First-principles data

1. cobalt nickel germanide (CoNi3Ge4) (Pm), biaxially strained by -1.2% in the (001) plane: DFT (PBEsol) longest Ge bond length in the first coordination shell 2.804 Å, strain perpendicular to the (001) plane 1.436 %
2. potassium lanthanum zirconium oxide (KLaZr2O6) (Pmm2): HSE06@PBE calculated direct band gap 5.522 eV
3. stannite-type CuZn2GaS4, +2% strain applied along the [001] axis: DFT (PBEsol) (remark: doubtful) static k value 10.0
4. SnC8Si (P1), P1 ordering, 60% unlike pairs: DFT (PBE) (remark: doubtful: it includes the strain energy of another functional's geometry) formation energy per atom 0.84 eV/atom
5. lanthanum yttrium copper antimonide (LaYCu2Sb4) (P4mm), -2.4% strain applied along the [100] axis: DFT-LDA cell volume per atom 22.5 A^3/atom
6. tantalum selenide (TaSe2), sheet, biaxial strain ε_∥ = -1%: PET-OMat-S (machine-learned potential) strain energy per atom 3.003 meV atom⁻¹, average in-plane stress (tensile positive) -1.327 N/m
7. Nb4MnC2S4 (P2/m): DFT-LDA calculated band gap E_g 0.00 eV
8. antiperovskite Li3OBr (Pm-3m): DFT-LDA (remark: without LO-TO splitting) highest optical phonon frequency at Γ 509 cm⁻¹
9. hafnium titanium vanadium oxide (Hf2TiVO8) (Pm): r2SCAN meta-GGA max. atomic spin moment m_s 0.976 Bohr magnetons
10. MoReS3Te (P3m1): PBE+D3(BJ) net magnetization 0.04 μ_B/atom
11. ZnSiO3 (Ibam), biaxially strained by -1% in the (100) plane: MACE-MPA-0 (machine-learned potential) cell volume per atom 14.4 A^3/atom; vs measured: unstrained ZnSiO3 (C2/c): volume 11.05 Å³/atom (diffraction)
12. α-CsCl (Pm-3m): DFT (PBEsol) (remark: without LO-TO splitting) highest optical phonon frequency at Γ 93 cm⁻¹; vs measured: CsCl (Pm-3m): highest zone-centre phonon 101 cm⁻¹ (film, far-infrared transmission)